Calculated properties

## Sn2AgTe3(01-12) surface [P-3m1, no. 164]
r2SCAN+rVV10 results
E_surf: 0.39 J/m^2

## GaZnAg6(1 1 3) surface [P4/mmm, no. 123]
r2SCAN results
E_surf: 0.91 J/m^2

## Nb3W [Fm-3m], (110) surface
r2SCAN results
E_ads of H2O (r2SCAN): -0.69 eV
E_ads of NH3 (r2SCAN): -0.90 eV
ΔEad(H2O) − ΔEad(NH3) from DFT with r²SCAN: 0.211 eV

## AgMg2GaS4 [I-42m], neutral Ag vacancy, Ag-rich
r2SCAN+rVV10 results
E_form: 1.63 eV

## Au7Pd [Fm-3m, no. 225]
r2SCAN+rVV10 results
mean atomic volume: 16.9 Å³ per atom

## PdSb2O6 [P-31m, no. 162]
r2SCAN results
net magnetization: 0.00 μB/atom

## HgTl4I6 [P4/mnc, no. 128], neutral I monovacancy (VI), I-rich
r2SCAN+rVV10 results
E_form: 1.73 eV

## AlGa2AsTe3 [P2221, no. 17]
HSE06 results
calculated minimum direct band gap: 1.31 eV
calculated band gap with SOC: 1.17 eV

## Al2MnSi(1 1 1) surface [P42/mnm, no. 136]
r2SCAN results
remark: on (111), next to Mn
dissociative adsorption barrier of gas-phase CH4 (r2SCAN): 0.452 eV
ΔE‡_diss(CH4*, r²SCAN): 0.64 eV
ETS(CH4 dissociation, r²SCAN): 0.45 eV

## cubic GeTe
vdW-DF3-opt2 results
mean atomic volume: 26.6 Å³ per atom
experiment: volume 27.16 Å³/atom (diffraction)

## n = 3 Ruddlesden–Popper Ti3Sr4O10, Ga on the Ti site (GaTi)
r2SCAN, against HSE06's band edges results
donor ionization energy: 3.02 eV
EA − EV: 0.47 eV
depth of the deepest CTL from the closest band edge: 0.47 eV

## ordered CdTe0.25Se0.75 [Pmm2, no. 25]
HSE06 with spin-orbit coupling where it matters, averaged at 300 K, over all directions results
HSE06 mean hole effective mass mh*: 0.47 mₑ

## MoV2Ti [Immm, no. 71]
r2SCAN+rVV10 results
incompressibility: 166 GPa

## ThAsS [P4/nmm]
r2SCAN results
incompressibility: 104 GPa

## Al2InKTe4 [I422, no. 97]
HSE06 results
calculated bandgap energy: 2.62 eV

## Zn4Mg7GeO12 [P3m1, no. 156]
r2SCANh results
mean atomic volume: 9.7 Å³ per atom